First-principles data

1. Cu3Au-type Pt3Mg: PBEsol E_form -0.57 eV per atom [observed: formation enthalpy = -178 kJ/mol (at 298 K, by solution calorimetry)]